DFT results

Au2 Ca1 F12 (C2, monoclinic) by HSE → calculated bandgap energy 4.14 eV
Ta1 W1 (Cm, monoclinic) by r²SCAN → unscreened free-electron (Drude) plasma energy 6.57 eV, smallest eigenvalue of the unscreened plasma frequency tensor 5.48 eV, solar absorptance of an opaque sample 37 %, luminous transmittance of a 10 nm thick film 21 %, ⟨ε2^inter⟩ (800–2500 nm) 30
Ti3Ag (Pm-3n) by r²SCAN → mean atomic volume 16.9 Å³/atom; vs experiment: Ti3Ag (P4/mmm): volume 17.31 Å³/atom (diffraction)
C26H20B2F8N8Pd (P-1) by HSE → calculated smallest direct gap 3.69 eV, calculated SOC-corrected band gap 3.61 eV
Al1 Ir1 Ta1 Tc1 (F-43m, cubic) by r²SCAN → calculated SOC-corrected band gap 0.00 eV
Ag1 Cu1 O4 Sc2 (P-6m2, hexagonal) by r²SCAN → E_form -2.54 eV per atom
Cu3 Pd2 (C2/m, monoclinic) by r²SCAN → reflectance (λ = 450 nm) 54 %, reflectance (λ = 550 nm) 60 %, reflectance (λ = 633 nm) 64 %, reflectance (λ = 650 nm) 65 %
CaMgIn6 (P-6m2) by r²SCAN → real part of the dielectric function at 633 nm -32, Im(ε) at 633 nm 16
Ba4 Co1 O10 Ti2 (Cmce, orthorhombic) by r2SCAN+U → average Bader volume per Ba atom 23.0 Å³, average Bader volume per Co atom 6.7 Å³, average Bader volume per Ti atom 6.8 Å³, average Bader volume per O atom 13.5 Å³
Cu1 Pt5 Ti6 (C2/m, monoclinic) by r²SCAN → density of states at the Fermi level 0.66 per eV per atom
Y3Rh2Sn7 (Cmmm) by r²SCAN → 4d-projected electron count per Y site in the occupied bands 2.1, normalized first moment of the occupied Y 4d projected density of states about EF -2.37 eV, 4d-projected electron count per Rh site in the occupied bands 8.5, normalized first moment of the occupied Rh 4d projected density of states about EF -2.87 eV, 5s-projected electron count per Sn site in the occupied bands 1.4, normalized first moment of the occupied Sn 5s projected density of states about EF -7.71 eV
T′-lanthanum cuprate by r²SCAN → 2p-projected electron count per O site in the occupied bands 4.8, mean energy of the filled oxygen 2p states measured from the valence band edge -1.95 eV